## Na2Ag2US4 in C2/m
r²SCAN results
volume: 22.4 Å³ per atom

## LiAc2RuO6 in P21/c
r²SCAN results
formation energy: -2.72 eV per atom

## Ni5Pt in Cm
r²SCAN results
formation energy: 0.02 eV per atom

## Sr2Ag2BiAs in P-6m2
r2SCAN+rVV10 results
quadrupole coupling size (Bi): 178 MHz
highest NQR line (Bi): 29.6 MHz
field gradient Vzz (As): -13.5 ×10²¹ V/m²
field gradient's asymmetry (As): 0.00
quadrupole coupling size (As): 101 MHz
highest NQR line (As): 50.6 MHz

## Ca3MoN4 in Pmn21
r2SCAN with spin–orbit coupling results
r2SCAN gap with the coupling: 2.99 eV

## Li2TlF5 in Cmcm
r²SCAN results
energy above hull: 82 meV/atom
cohesive energy: 3.74 eV/atom
density: 4.86 g/cm³
formation energy with spin-orbit coupling: -2.517 eV/atom

## Hf3Zr in P63/mmc
r²SCAN results
colour CIELAB (L*): 81
colour CIELAB (a*): -4
colour CIELAB (b*): 0.00
colour CIELAB (C*): 4

## Y3InS6 in Cmc21
r²SCAN results
nearest neighbours (In–S): 2.43 Å
nearest neighbours (Y–S): 2.69 Å

## CrMnCo2 in I4/mmm
r²SCAN results
interband ε2 (3 eV): 20
interband ε2 (5 eV): 7.2

## Ba5Pb2I2 in Cmce
r2SCAN+rVV10 results
mean Bader basin volume (Ba): 34.1 Å³
mean Bader basin volume (Pb): 59.2 Å³
mean Bader basin volume (I): 61.7 Å³

## Na2ZnAlF7 weberite
r²SCAN results
volume: 11.9 Å³ per atom
experiment: volume 11.93 Å³/atom (diffraction)

## La2RuZn in Amm2
r²SCAN results
nearest neighbours (Ru–Zn): 2.64 Å
nearest neighbours (La–Ru): 2.79 Å
nearest neighbours (La–Zn): 3.03 Å